Calculated properties

1. CsRbCuBr4 (space group P21/m): r²SCAN+rVV10 distance to the convex hull 21 meV per atom, atomisation energy per atom 3.01 eV/atom, volumetric mass density 4.15 g/cc
2. BaLaAuS3 (space group Pnma): r²SCAN+rVV10 enthalpy of formation -1.9 eV/atom
3. CaSiTeO6 (space group P-31c): r²SCAN number of electrons in occupied 3p states per Si atom 0.8, Si 3p-band center vs. VBM (occupied states) -4.36 eV, number of electrons in occupied 5s states per Te atom 0.7, Te 5s-band center vs. VBM (occupied states) -9.20 eV, number of electrons in occupied 5p states per Te atom 1.3, Te 5p-band center vs. VBM (occupied states) -5.00 eV
4. PdPtCuIn (space group I-4m2): r²SCAN absolute value of the nuclear quadrupole coupling constant of copper 11.2 MHz, frequency of the uppermost Cu NQR line 5.60 MHz, principal EFG component Vzz at the In site -4.94 ×10²¹ V/m², asymmetry parameter of the electric field gradient at In 0.00, absolute value of the nuclear quadrupole coupling constant of indium 92.2 MHz, frequency of the uppermost In NQR line 15.4 MHz
5. NaAgRuF6 (space group P-31c), 99Ru Mössbauer spectrum: r²SCAN δIS (Ru, rel. to Ru metal) -0.37 mm/s, e²qQ for Ru 1.90 mm/s, principal EFG component Vzz at the Ru site 24.6 ×10²¹ V/m², asymmetry parameter of the electric field gradient at Ru 0.11
6. NiPt3 (space group Imm2): r²SCAN elastic constant C11 412 GPa, elastic constant C12 160 GPa, elastic constant C13 164 GPa, elastic constant C22 341 GPa, elastic constant C23 170 GPa, elastic constant C33 395 GPa
7. K2Ge(IO3)6 (space group R-3): r²SCAN volume 15 Å³/atom; vs experimental value: volume 15.11 Å³/atom (diffraction)
8. GaHfCl5 (space group C2/c): r²SCAN+rVV10 computed electronic band gap 2.9 eV
9. Zr3Rh2PtAl3 (space group P-62m): r²SCAN computed electronic band gap Eg with SOC included 0.00 eV
10. KAgSiAs2 (space group Cmme): r²SCAN+rVV10 enthalpy of formation -0.3 eV/atom
11. Sr2Au4Zn3Bi (space group P-4m2): r²SCAN Bader partial charge averaged over Sr sites 1.47 e, Bader partial charge averaged over Au sites -0.96 e, Bader partial charge averaged over Zn sites 0.29 e, Bader partial charge averaged over Bi sites 0.01 e
12. NiAu2ScO6 (space group C2/c): HSE computed electronic band gap 0.0 eV